First-principles data

r2SCAN+rVV10 predicts that CsRb2Br2Cl (I4/mmm) has a modulus of elasticity in shear of 7 GPa and a tensile modulus of 18 GPa.

r2SCAN predicts that Mg2Sn5Te8 (P-3m1) has a modulus of elasticity in shear of 10 GPa and a tensile modulus of 26 GPa.

r2SCAN+U predicts that Na15W4O20 (P-1) has a modulus of elasticity in shear of 40 GPa and a tensile modulus of 99 GPa.

r2SCAN predicts that Cu2O (Pn-3m) has a modulus of elasticity in shear of 8 GPa and a tensile modulus of 22 GPa. In experiments on it, the shear modulus is 10.3 GPa (single crystal, ultrasonic) and the Young's modulus is 30.1 GPa.